| crystal | space group | case | method | mean atomic volume [A^3/atom] | expt. |
|---|---|---|---|---|---|
| K2AuSb | Cmcm | - | GGA-PBE | 35.1 | - |
| BaAuGa | P213 | - | r²SCAN | 28.2 | - |
| FeBe4Al | No. 216 | - | r²SCAN | 9.1 | - |
| ε-Ag2V4O11 | C2/m | - | r²SCAN+rVV10 | 11.7 | volume 12.13 Å³/atom (diffraction) |
| AlSiTe3 | R-3 | - | HSE06+D3 | 26.7 | - |
| Pt3Sb2Se2 | No. 12 | - | r²SCAN | 21.8 | - |
| BaLaCu4O8 | Pmmm | - | r²SCAN | 14.6 | - |
| H2O (water) | No. 141 | nonmagnetic calculation | r²SCAN+rVV10 | 6.1 | H2O (I41/amd): volume 6.20 Å³/atom (diffraction) |
| AuIn2 | No. 166 | - | GGA-PBE | 26.2 | AuIn2 (Fm-3m): volume 22.91 Å³/atom (diffraction) |
| KMoO3 | No. 221 | - | GGA-PBE | 12.3 | - |
| LiCr3O8 | No. 12 | - | r²SCAN+U | 11.7 | - |
| Ni6GaGe | No. 187 | - | r²SCAN+rVV10 | 10.9 | - |
| double perovskite La2ZnIrO6 | - | - | r²SCAN | 12.6 | - |
| KNa2As | Fm-3m | - | r²SCAN | 24.6 | - |
| K2YCuSe3 | No. 11 | - | HSE | 28.7 | - |
| Na(NH3)BH4 | No. 9 | nonmagnetic calculation | r²SCAN | 10.1 | - |
| Na2Li2Ag2S3 | Cmcm | - | GGA-PBE | 20.8 | - |
| Rb2NaCuCl6 | No. 225 | - | HSE | 26.5 | - |
| Pt3Si | Pnma | - | GGA-PBE | 15.2 | - |
| CaLu2SnO6 | No. 2 | - | GGA-PBE | 14.2 | - |
| AlHTe | I-4 | - | r²SCAN | 25.5 | - |
| ZrTiN2Cl2 | No. 11 | - | r²SCAN+rVV10 | 18.2 | - |
| RbBaAs | No. 194 | - | r²SCAN | 34.8 | - |
| KICl2 | Amm2 | - | r²SCAN | 39.1 | KICl2 (P21/c): volume 33.47 Å³/atom (diffraction) |